## BeZnTe2 in R3m
r²SCAN results
lattice constant a: 4.166 Å
lattice constant c: 20.45 Å
density: 5.341 g/cm³
mean distance to the nearest neighbour: 2.502 Å
shortest distance from Te to its first shell of neighbours: 2.444 Å
longest distance from Te to its first shell of neighbours: 2.634 Å

## monoclinic Na₂YSbO₄ in P2/m, monoclinic
GGA-PBEsol results
hole mass (harmonic mean over directions): 0.955 m_e
shear modulus (Hill average): 47.44 GPa
Young's modulus (Hill average): 119.8 GPa
Poisson's ratio (Hill average): 0.263
longitudinal speed of sound in a polycrystal: 5.548 km/s

## monoclinic Pd₂InAl₂ intermetallic in C2/m, monoclinic
PET-OMat-S (machine-learned potential) results
volume: 18.0 Å³ per atom

## Rh10SnPb in C2/m, +2% uniaxial strain along [100]
r²SCAN results
lattice constant a: 7.941 Å
lattice constant b: 7.780 Å
lattice constant c: 6.139 Å
density: 12.54 g/cm³
mean distance to the nearest neighbour: 2.696 Å
shortest distance from Rh to its first shell of neighbours: 2.651 Å

## trigonal lithium strontium lead arsenide Li₂SrPbAs₂ in P3̄m1, trigonal
HSE results
formation energy: -0.77 eV per atom

## tetragonal ScNbSn intermetallic in P4/nmm, tetragonal
rev-vdW-DF2 results
density of states within about 0.2 eV of the Fermi level: 1.027 states/eV per atom

## rhombohedral scandium cadmium oxide Sc₂CdO₄ in R3m, rhombohedral
MACE-MPA-0 (machine-learned potential) results
lowest optical phonon at the zone centre (negative if imaginary): 64.65 cm⁻¹

## rutile germania in P4₂/mnm, tetragonal, ε_biax = -0.75% in the (110) plane
GGA-PBEsol results
remark: without LO-TO splitting
highest zone-center phonon: 833 cm⁻¹
experiment: unstrained GeO2 (rutile-type, P42/mnm): highest zone-centre phonon 873 cm⁻¹ (300 K, micro-Raman spectroscopy)